Computed values

Calculations on ZrMoN2 (No. 164) (biaxial ε∥ = +3%, (11-20) plane) with SevenNet-l3i5 (machine-learned potential) yield an average volume per atom of 11.7 Å^3/atom.

Calculations on wurtzite zinc(II) selenide with MACE-MPA-0+D3(BJ) (machine-learned potential) yield an average volume per atom of 22.9 Å^3/atom. Measurements on ZnSe (P63mc) find a volume of 22.39 Å³/atom (diffraction).

With GGA-PBEsol, we obtain for LuScO3 (R3m) (-1.5% uniaxial strain along [0001]) an average volume per atom of 12.7 Å^3/atom.

With SevenNet-0 (machine-learned potential), we obtain for Fe3Pt6Ni2Ag (C2/m) an average volume per atom of 14.2 Å^3/atom.